A15 Nb$_3$Al | r2SCAN | enthalpy of formation -0.2 eV atom⁻¹; vs experiment: formation enthalpy = -77 kJ/mol (powder, 298 K, Knudsen effusion vapour pressure)
monoclinic Li$_2$ReCl$_6$ (space group C2/m, no. 12) | r2SCAN+rVV10 | enthalpy of formation -1.4 eV atom⁻¹
KOsO3F3 (space group R3) | r2SCAN+rVV10 | enthalpy of formation -1.9 eV atom⁻¹
hexagonal Ca$_3$La$_2$Sb$_3$As (space group P6$_3$/mcm, no. 193) | r2SCAN | enthalpy of formation -1.3 eV atom⁻¹
K2PdI2Br4 (space group Cm) | r2SCAN | enthalpy of formation -1.0 eV atom⁻¹
triclinic LiFe$_2$TiO$_6$ (space group P1, no. 1) | r2SCAN | enthalpy of formation -2.2 eV atom⁻¹
K4NaAl5Te10 (space group I-4) | HSEsol | enthalpy of formation -0.9 eV atom⁻¹
SrSiF6 (space group Fm-3m) | PBE0 | enthalpy of formation -3.7 eV atom⁻¹